Computed values

Li2Al in No. 12 was studied in r²SCAN+SOC, where its volume equals 17.0 Å³/atom.

CsNO3 in No. 59 was studied in r2SCAN, where its volume equals 17.6 Å³/atom. In the lab, CsNO3 (P31) shows a volume of 18.00 Å³/atom (diffraction).

Ti2AlCu in No. 123 was studied in MACE-MPA-0 (machine-learned potential), where its volume equals 15.1 Å³/atom.

Within vdW-DF2, low-pressure Mg3BN3 (biaxially strained by +1% in the (11-20) plane) is found to have a volume of 13.0 Å³/atom. Measurements on unstrained Mg3BN3 (P63/mmc) find a volume of 12.46 Å³/atom (diffraction).

Sn2HfSiO8 in No. 44 was studied in PBEsol, where its volume equals 11.1 Å³/atom.

Within rVV10, CsH2I in Pmmn is found to have a volume of 29.8 Å³/atom.

Ti4C in No. 221 was studied in MACE-MPA-0 (machine-learned potential), where its volume equals 14.9 Å³/atom.

Within SevenNet-l3i5 (machine-learned potential), Ba2CoGa in R3m is found to have a volume of 36.1 Å³/atom.

Within r²SCAN0, InGa3P4 in No. 156 is found to have a volume of 21.3 Å³/atom.

Within r²SCAN+SOC, W3P in No. 223 is found to have a volume of 14.7 Å³/atom.

CdZnSi2P4 in No. 82 was studied in AM05, where its volume equals 19.9 Å³/atom.

Within PBEsol, Cs3Ag2Cl in P4/mmm is found to have a volume of 37.9 Å³/atom.